AgTlCs2Cl6 (Fm-3m) by HSE06 => theoretical direct band gap 0.66 eV [observed: band gap 1.96 eV (double perovskite, direct, parity-forbidden transition)]
KPF6 (R-3) by HSE06 => theoretical direct band gap 10.09 eV
Sn2SrS3 (P-3m1) by HSE06 => theoretical direct band gap 0.99 eV
GdNa3Cs2O4 (Ibam) by r²SCAN => theoretical direct band gap 3.05 eV
Lu2S3 (Pnma) by HSE06 => theoretical direct band gap 1.48 eV
Pb2InBr5 (I4/mcm) by HSE06 => theoretical direct band gap 3.32 eV
Y2SrO4 (Fd-3m) by r²SCAN => theoretical direct band gap 4.59 eV [observed: Y2SrO4 (Pnma): band gap 6.1 eV (vacuum-ultraviolet reflectance)]
CuTmS2 (P2/m) by r²SCAN (remark: 4f levels left out) => theoretical direct band gap 1.81 eV